Simulation summary

formula & space group & case & theory & remark & result & experiment \\
\hline
Fe2Sr3O5Cl2 & I4/mmm & - & r²SCAN+U & - & calculated direct band gap 2.66 eV & optical gap 2.2 eV (from a Tauc plot that assumes a direct gap, at room temperature, by spectroscopic ellipsometry, on a single crystal) \\
Bi12Ir4Ba & Im-3 & - & r²SCAN+rVV10 & - & perceptual lightness L* 81; redness (a*) -1; CIELAB yellow-blue coordinate b* 0.00; CIE 1976 a,b chroma 1 & - \\
C2H9BKN & P21/c & - & r²SCAN+rVV10 & - & m*_DOS,h 10 m0; effective density of states in the valence band at 300 K 8.2e+20 cm⁻³; energy separation between the two highest valence bands 0.00 eV & - \\
Au2Ga3 & P-3m1 & - & r2SCAN meta-GGA & - & λ at the reflectance dip 490 nm; minimum reflectance of the dip 75 % & - \\
SnCuPd6 & P4/mmm & Mössbauer signal from 119Sn nuclei & r2SCAN meta-GGA & - & Sn IS vs. CaSnO3 or SnO2 1.50 mm/s; quadrupolar splitting for Sn 0.21 mm/s; Vzz at the Sn nucleus -2.56 ×10²¹ V/m²; asymmetry parameter η of the Sn EFG tensor 0.00 & - \\
ZrFeBr6 & C2/c & - & r²SCAN+U+rVV10 & - & E_form -1.31 eV per atom & - \\
InSrCsBr6 & P312 & - & r²SCAN+rVV10 & - & effective mass of electrons in the (001) plane 0.85 m0; electron effective mass along c 0.77 m0 & - \\
Cu5Ni6Nb & P2/m & - & r2SCAN meta-GGA & - & number of 4d electrons per niobium atom in filled states 4.5; occupied Nb 4d band center relative to the Fermi level -3.42 eV; number of 3d electrons per nickel atom in filled states 8.9; occupied Ni 3d band center relative to the Fermi level -1.78 eV; number of 3d electrons per copper atom in filled states 9.7; occupied Cu 3d band center relative to the Fermi level -3.03 eV & - \\
AcBeKF6 & P21/m & - & r2SCAN meta-GGA & - & mean Bader effective charge QB of K 0.91 e; mean Bader effective charge QB of Be 1.78 e; mean Bader effective charge QB of Ac 2.51 e; mean Bader effective charge QB of F -0.87 e & - \\
RhMoNb2 & P4/mmm & - & r2SCAN meta-GGA & - & shear modulus 74.2 GPa; Young's modulus E 201 GPa; ν 0.35; crystal density 9.78 g cm⁻³; bulk modulus 227 GPa; Ranganathan–Ostoja-Starzewski anisotropy index 0.13 & - \\
Fe3Nb7B8 & P6/mmm & - & r2SCAN meta-GGA & - & stiffness matrix element C11 458 GPa; stiffness matrix element C12 127 GPa; stiffness matrix element C13 172 GPa; stiffness matrix element C33 455 GPa; stiffness matrix element C44 234 GPa & - \\
PaO2HSe & P21/m & - & r2SCAN meta-GGA & - & energy separation between the two highest valence bands 0.13 eV & - \\
IrCaO3 & R-3c & - & r2SCAN meta-GGA & - & Ca 3d projected DOS at the Fermi level (states/eV per Ca atom) 0.032; Ir 5d projected DOS at the Fermi level (states/eV per Ir atom) 0.92; O 2p projected DOS at the Fermi level (states/eV per O atom) 0.19 & - \\
Sn6Rh4La & I-42m & Mössbauer signal from 119Sn nuclei & r2SCAN meta-GGA & - & average isomer shift relative to CaSnO3 or SnO2 1.87 mm/s & - \\
Rh5La2Si2 & P4/mmm & - & r2SCAN meta-GGA & - & volume per atom 17.6 Å³ per atom & - \\
FeRbTeO6 & P312 & - & r²SCAN+U & - & magnetization 0.25 T & - \\
NaRb2AsCl6 & I4/m & - & HSE06 hybrid DFT & - & calculated band gap 4.06 eV & - \\
PuU2Ba3O9 & Cm & - & r²SCAN+U & - & me* (21° from [10−1]) 1.7 m0; electron effective mass me* along the b direction 1.7 m0; me* (2° from [101]) 2.5 m0 & - \\
Al5NiZr2 & Pbam & - & r2SCAN meta-GGA & - & B0 121 GPa & - \\
Ag2Cu7 & I4/mmm & - & r2SCAN meta-GGA & - & number of 3d electrons per copper atom in filled states 9.8; occupied Cu 3d band center relative to the Fermi level -2.92 eV; number of 4d electrons per silver atom in filled states 9.9; occupied Ag 4d band center relative to the Fermi level -5.03 eV & - \\
GaZnPd6Ba2 & C2/m & - & r2SCAN meta-GGA & - & Vzz at the Ba nucleus -0.92 ×10²¹ V/m²; asymmetry parameter η of the Ba EFG tensor 0.82; magnitude of CQ(Ba) 5.25 MHz; highest nuclear quadrupole resonance frequency of barium 2.91 MHz; Vzz at the Zn nucleus -8.93 ×10²¹ V/m²; asymmetry parameter η of the Zn EFG tensor 0.17 & - \\
InHfFe2 & Pmma & - & r2SCAN meta-GGA & - & number of 5p electrons per indium atom in filled states 2.5; occupied In 5p band center relative to the Fermi level -3.24 eV & - \\
CaIn2Se4 & Cccm & - & r²SCAN+rVV10 & - & number of 5s electrons per indium atom in filled states 1.0; normalized first moment of the occupied In 5s projected density of states about the VBM -5.61 eV; number of 5p electrons per indium atom in filled states 1.6; number of 4p electrons per selenium atom in filled states 4.7; normalized first moment of the occupied Se 4p projected density of states about the VBM -1.90 eV & - \\
KSbF6 & Ia-3 & - & r2SCAN meta-GGA & - & K/G 2.27; compressional wave velocity 3.00 km s⁻¹; transverse wave speed cT 1.58 km s⁻¹; average speed of sound 1.77 km s⁻¹; Debye temp. 207 K; minimum lattice thermal conductivity κ_min 0.53 W/(m K) & - \\
Ti2CuAl3 & R-3m & - & r2SCAN meta-GGA & - & interband imaginary permittivity ε″ at 0.5 eV 65; interband imaginary permittivity ε″ at 0.75 eV 43; interband imaginary permittivity ε″ at 1 eV 31; interband imaginary permittivity ε″ at 1.25 eV 28; interband imaginary permittivity ε″ at 1.5 eV 25; interband imaginary permittivity ε″ at 2 eV 20 & - \\
GaCuTiGe & P4/nmm & - & r2SCAN meta-GGA & metallic, and in good metals electrons carry most of the heat & K/G 1.68; compressional wave velocity 5.57 km s⁻¹; transverse wave speed cT 3.21 km s⁻¹; average speed of sound 3.56 km s⁻¹; Debye temp. 433 K; minimum lattice thermal conductivity κ_min 1.1 W/(m K) & - \\
MoZrSi & I4/mmm & - & r2SCAN meta-GGA & - & number of 4d electrons per zirconium atom in filled states 3.1; occupied Zr 4d band center relative to the Fermi level -2.39 eV; number of 4d electrons per molybdenum atom in filled states 5.3; occupied Mo 4d band center relative to the Fermi level -3.06 eV; number of 3p electrons per silicon atom in filled states 3.0; occupied Si 3p band center relative to the Fermi level -3.48 eV & - \\
LaSrBa2Se4 & P2/m & - & r²SCAN+rVV10 & - & Ba 5d projected DOS at the Fermi level (states/eV per Ba atom) 0.44; Sr 4d projected DOS at the Fermi level (states/eV per Sr atom) 0.22; La 5d projected DOS at the Fermi level (states/eV per La atom) 0.75; La 4f projected DOS at the Fermi level (states/eV per La atom) 0.11; Se 4p projected DOS at the Fermi level (states/eV per Se atom) 0.030 & - \\
ErNa3Cl6 & P21/c & - & r²SCAN+rVV10 & - & average electron effective mass 6.30 m0 & - \\
AuNi3La2Sb4 & P-4m2 & - & r2SCAN meta-GGA & - & Vzz at the La nucleus -0.43 ×10²¹ V/m²; asymmetry parameter η of the La EFG tensor 0.53; magnitude of CQ(La) 2.12 MHz; highest nuclear quadrupole resonance frequency of lanthanum 0.442 MHz & - \\
Ga4Na & I4/mmm & - & r2SCAN meta-GGA & - & real part of the relative permittivity at 633 nm 1.6; dielectric loss factor ε″ at 633 nm wavelength 21 & - \\
Lu3FrF10 & P3m1 & - & r²SCAN shifted to the HSE06 gap & - & long-wavelength index of refraction 1.49; ion-clamped dielectric constant 2.23; refractive index at a wavelength of 589 nm 1.50; double refraction at long wavelengths 0.000; Δn at 589 nm 0.000; reciprocal dispersive power 100 & - \\